Computed values

## ThPdIn in P-62m
r2SCAN results
E_form: -0.81 eV atom⁻¹

## NbTc3Zr2 in #164
r²SCAN+rVV10 results
density: 9.33 g/cm³
E_compound − E_competing phases: 3 meV per atom
cohesive energy of the solid: 6.86 eV atom⁻¹
D(EF): 0.82 per eV per atom

## β-BiI in #12
r²SCAN, averaged at 300 K results
average hole effective mass: 0.65 m_0

## Be5Ti in #191
r2SCAN results
E_form: -0.22 eV atom⁻¹

## FeLiNi2O4 in #139
r²SCAN+U results
maximum local magnetic moment: 3.95 μB
magnetic polarization J: 0.00 T
E(lowest non-FM order) − E(FM): -128 meV per magnetic atom

## CsGeI2Br in Pc
r²SCAN+rVV10 results
E_form: -1.03 eV atom⁻¹

## INdO9V2 in #57
r2SCAN results
density: 4.68 g/cm³
E_compound − E_competing phases: -1 meV per atom

## OsPb2Zr6 in #189
PBEsol results
ω_log: 9.9 meV
clean-limit London penetration depth: 83 nm
ξ_clean: 21 nm
relative spread of the superconducting gap Δk across the Fermi surface: 38 %
λ⟨ω²⟩: 179 meV²

## O6PdSr2Ti in #148
r2SCAN results
calculated VBM–CBM gap: 2.08 eV

## AsLiNi in #62
r²SCAN, for the best-conducting or the mean polarisation results
lowest plasmon energy for the most conductive or the average polarisation: 18.44 eV

## CuDyO8W2 in #2
a symmetry test for polarity (on r²SCAN's structure) results
intrinsic coercive electric field Ec: 0.0 MV/cm

## Sc3Cd4 in R-3
r2SCAN results
E_form: -0.29 eV atom⁻¹

## AsCs2TeTl in #12
r2SCAN results
E_form: -0.68 eV atom⁻¹

## O6UY2 in #71
r²SCAN+D4 results
E_form: -3.79 eV atom⁻¹

## CsKP2Sn2 in #194, start: r²SCAN
G₀W₀@r²SCAN results
min. Eg^dir (G0W0, r2SCAN start): 1.25 eV
difference between the direct and fundamental band gaps (G0W0 from r2SCAN): 0.00 eV

## AsPa in #225
PBEsol, quasi-harmonic to first order results
orientationally averaged linear TEC α at T = 300 K (GGA-PBEsol): 6.2 ppm/K
average linear thermal expansion coefficient from 300 to 1000 K calculated with PBEsol: 7.0 ppm/K
average Grüneisen parameter at 300 K (PBEsol): 1.32

## K2AgPBr6 in R-3
r²SCAN+rVV10 results
electron density-of-states effective mass: 0.81 m_0
m*e along the lightest axis: 0.34 m_0
maximum directional electron effective mass: 0.40 m_0
energy of the next band above the CBM at the same k-point, relative to the CBM: 2.01 eV
hole density-of-states effective mass: 1.10 m_0
effective hole mass mh* along the direction of smallest mass: 0.40 m_0

## As2HKTi2 in #123
r²SCAN+rVV10 results
density: 4.04 g/cm³
cohesive energy of the solid: 3.96 eV atom⁻¹
D(EF): 0.524 per eV per atom

## NbO4Y in #141
HSE06 results
cell volume per atom: 14.5 Å³ per atom
experiment: NbO4Y (C2/c): volume 12.22 Å³/atom (diffraction)

## CdGeN2 in Pna21
r2SCAN results
remark: without LO-TO splitting
ω_max(Γ): 806 1/cm

## Cs2TlIrBr6 in P-3m1
r2SCAN results
net magnetization: 0.00 μB per atom

## InLa2Pt2 in #127
r2SCAN results
density: 10.49 g/cm³
E_compound − E_competing phases: 10 meV per atom
cohesive energy of the solid: 5.49 eV atom⁻¹
D(EF): 0.63 per eV per atom

## Ga5La3O14Sn in #150
r2SCAN results
maximum eigenvalue of the hole effective-mass tensor: 9.79 m_0
energy separation between the highest and second-highest valence bands at the VBM k-point: 0.02 eV
minimum energy separation to the next conduction band for states near the CBM: 1.24 eV
smallest energy separation to the next band among states near the valence band maximum: 0.00 eV
splitting between the spin-up and spin-down conduction band minima: 0.00 eV
abs(Ev↑ − Ev↓): 0.00 eV

## Ag2PPd4 in #123
PBEsol results
intrinsic resistivity at 300 K: 9.8 μΩ·cm